Computed values

## Ca2CoI6 (P-31m), at 1 GPa
MVS results
largest spin moment on one atom: 2.595 μB

## Bi2RuAlO6 (R-3), (0001)-plane biaxial strain: +1.5%
HSEsol results
largest spin moment on one atom: 0.771 μB

## O (P41212), P = 2 GPa
HSE06+D3(BJ) results
largest spin moment on one atom: 0.836 μB

## SmSb2O4Cl (P4/mmm)
r2SCAN results
largest spin moment on one atom: 4.953 μB

## Li2BaCrO4 (I-42m), UUDD spin arrangement
r2SCAN results
largest spin moment on one atom: 1.508 μB
energy relative to the parallel start: -0.542 meV per Cr atom

## CsInVCl6 (P312), UUDD spin arrangement
r2SCANh results
largest spin moment on one atom: 2.604 μB
energy relative to the parallel start: -0.020 meV per V atom

## BaNi4InO7 (F-43m), noncoplanar tetrahedral spin state
WC results
largest spin moment on one atom: 1.226 μB
energy relative to the parallel start: 76.41 meV per Ni atom

## Ba3Mn2O7 (Imm2)
LAK results
largest spin moment on one atom: 2.860 μB

## IrF4 (Fdd2)
LDA results
remark: doubtful: the smearing may have much effect on the result
largest spin moment on one atom: 0.686 μB

## rhombohedral BiFeO3 (R3c), +3.6% shear strain between [0001] and [11-20]
vdW-DF-cx results
largest spin moment on one atom: 3.699 μB
experiment: BiFeO3 (R3c): ordered moment = 3.9 μB (for Fe, give or take 0.2, including the spin that spreads onto neighbouring oxygen, at 5 K, by inelastic neutron scattering, on a single crystal)

## NbCoNiAl (P4/nmm)
r2SCAN results
remark: doubtful
largest spin moment on one atom: 1.463 μB
energy relative to the F-43m order: -45.81 meV/atom

## RuAg2Cu3 (P3m1), (0001)-plane biaxial strain: -1.2%
PBEsol results
remark: doubtful
largest spin moment on one atom: 0.339 μB
energy relative to the unstrained cell: 4.689 meV/atom

## EuLiTeF (P4/nmm)
PBEsol+SOC results
largest spin moment on one atom: 6.615 μB
largest orbital moment on one atom, in size: 0.098 μB

## marcasite-type CoN2
HSE06 results
largest spin moment on one atom: 0.473 μB

## NiCr2SnO6 (R3), +1.5% equibiaxial strain in (11-20), other strain components zero
PBEsol results
largest spin moment on one atom: 2.815 μB
energy relative to the unstrained cell: 5.906 meV/atom
mean in-plane stress, positive in tension: 6.410 GPa

## RbTiSe2 (C2/c)
Hartree-Fock results
largest spin moment on one atom: 1.123 μB